Calculated properties

Within r2SCAN meta-GGA, orthorhombic CaLaY2Te4 (Imma, orthorhombic) (Imma atomic arrangement with 46% mixed pairs) is found to have a calculated density of 5.778 g/cm^3, a mean nearest-neighbour (NN) spacing of 3.112 Å, a lattice constant a of 8.891 Å, a b of 8.906 Å and a lattice constant c of 12.59 Å.
tetragonal CoNiAs (P4/nmm, tetragonal) was studied in GGA-PBEsol, where its V/N equals 12.0 A^3/atom.
Within r2SCAN+D3(BJ), rhombohedral MgGeN2 (R-3m, rhombohedral) (+1% axial strain in the [1-100] direction) is found to have an E_strained − E_unstrained of 1.231 meV atom⁻¹ and a uniaxial normal stress (compression negative) of 4.185 GPa.
trigonal GaAl2Sb3 (P3m1, trigonal) was studied in PET-OMat-S (machine-learned potential), where its elastic stiffness c44 equals 24.04 GPa, its Poisson's ratio ν_H in the Hill approximation equals 0.247, its empirical Vickers hardness estimate equals 4.211 GPa, its polycrystalline longitudinal elastic wave velocity v_l equals 4.303 km s⁻¹, its speed of sound (shear waves, polycrystal) equals 2.494 km s⁻¹ and its Debye temperature (elastic) equals 264.7 K.
Within PET-MAD-S 1.6 (machine-learned potential), cubic Lu2SbTe (Fd-3m, cubic) is found to have a formation energy from the elements of -1.33 eV per atom.
Within DFT-LDA, tetragonal RuPb2 (P4/mmm, tetragonal) is found to have a V/N of 22.5 A^3/atom.
Within MACE-MPA-0 (machine-learned potential), orthorhombic CaPdS2O (Cmcm, orthorhombic) is found to have a lowest zone-center optical phonon frequency (negative if imaginary) of -80.25 cm^-1.
rhombohedral KScBi2O6 (R3, rhombohedral) (R3 atomic arrangement with 38% mixed pairs) was studied in GGA-PBEsol, where its calculated E_gap equals 0.79 eV.
hexagonal Ni3C (P6322, hexagonal) was studied in GGA-PBEsol, where its density of states within about 0.2 eV of the Fermi energy equals 0.646 states/eV per atom.
rhombohedral SiCl3 (R-3, rhombohedral) (strained +2.25% in shear between [1-100] and [11-20]) was studied in HSE06+BSE, where its lowest direct exciton binding energy equals 2.078 eV, its lowest optically allowed excitonic transition energy equals 4.442 eV and its index of refraction n at a wavelength of 589 nm accounting for electron-hole attraction equals 1.755.
Within SevenNet-l3i5 (machine-learned potential), trigonal In2Ga2NAs3 (P3m1, trigonal) is found to have a lowest zone-center optical phonon frequency (negative if imaginary) of 23.44 cm^-1.
Within DFT-LDA, ZrNiZnSi2 (I-4m2) is found to have a V/N of 13.9 A^3/atom.
Within HSE06 hybrid DFT, triclinic PdPtSe2O6 (P-1, triclinic) is found to have a calculated E_gap of 2.60 eV.
hexagonal RbGdS2 (P63/mmc, hexagonal) was studied in r2SCANh, where its calculated E_gap equals 2.99 eV. When RbGdS2 (R-3m) is measured, the band gap is 3.86 eV (doped, band edge in photoluminescence excitation).
Within DD-r2SCANH+SOC, delafossite LaCuO2 (R-3m) (-0.8% biaxial strain in the (10-10) plane) is found to have a calculated lowest direct band-gap energy E_dir of 4.491 eV.
tetragonal Mg3BN3 (P4/mmm, tetragonal) (+0.75% equibiaxial strain in (100)) was studied in M11, where its calculated E_gap equals 6.23 eV.
Within TM, trigonal Pd2Zn3 (P-3m1, trigonal) (+1% equibiaxial strain in (0001)) is found to have a V/N of 15.8 A^3/atom.
Within rev-vdW-DF2, rhombohedral VS2 (R3m, rhombohedral) is found to have a formation energy from the elements of -1.04 eV per atom.
Within PET-OMat-S (machine-learned potential), cubic La (Im-3m, cubic) is found to have a V/N of 38.5 A^3/atom. Measurements on La (Fm-3m) find a volume of 37.30 Å³/atom (diffraction).
hexagonal Mg3La3IrPd2 (P-62m, hexagonal) was studied in N12, where its calculated E_gap equals 0.00 eV.
orthorhombic Ag2ZnSnS4 (Aem2, orthorhombic) was studied in MACE-MPA-0 (machine-learned potential), where its compression modulus equals 50 GPa.
cubic MgBe3Se4 (P-43m, cubic) (+1.5% equibiaxial strain in (001)) was studied in r2SCAN meta-GGA, where its hole conductivity effective mass (directional harmonic mean) equals 0.500 mₑ, its E_strained − E_unstrained equals 2.814 meV atom⁻¹ and its average in-plane stress (tensile positive) equals 1.551 GPa.
orthorhombic CaSc2O4 (Pnma, orthorhombic) was studied in r2SCAN meta-GGA, where its m_e* equals 1.00 mₑ.
Within DD-r2SCANH, monoclinic AsCl3 (P21/c, monoclinic) (under 8 GPa) is found to have a calculated E_gap of 4.20 eV.
WTi5ZrN7 (R3m) was studied in r2SCAN meta-GGA, where its density of states within about 0.4 eV of the Fermi energy equals 0.411 states/eV per atom.
cubic Ti2Cu6B (Fm-3m, cubic) was studied in GGA-PBEsol, where its calculated E_gap equals 0.00 eV.
Within r2SCAN meta-GGA, rhombohedral Sc4Ag2MgAl (R-3m, rhombohedral) (+0.75% axial strain in the [11-20] direction) is found to have a density of states within about 0.2 eV of the Fermi energy of 0.831 states/eV per atom, an E_strained − E_unstrained of 0.322 meV atom⁻¹ and a uniaxial normal stress (compression negative) of 0.641 GPa.
Within WC, orthorhombic SrNi3O4 (Cmmm, orthorhombic) (lattice fixed to that of SrCu3O4) is found to have a density of states within about 0.2 eV of the Fermi energy of 0.703 states/eV per atom, a spin polarisation in the vicinity of the Fermi level of -69.30 % and a maximum spin magnetic moment on a single atom of 0.989 Bohr magnetons.
tetragonal Ag2MnGeS4 (I-4, tetragonal) (parallel spin configuration) was studied in OFR2, where its net magnetization equals 0.62 μB/atom.
Within MS-B86bl, cubic CsNbCl6 (F-43m, cubic) is found to have a V/N of 43.9 A^3/atom.
Within GGA-PBEsol, tetragonal In2Au4SbAs (I4/mmm, tetragonal) is found to have a formation energy from the elements of -0.05 eV per atom.
Within HSE06+D3, monoclinic C4H7BrClNS2 (Cc, monoclinic) is found to have a calculated lowest direct band-gap energy E_dir of 3.580 eV.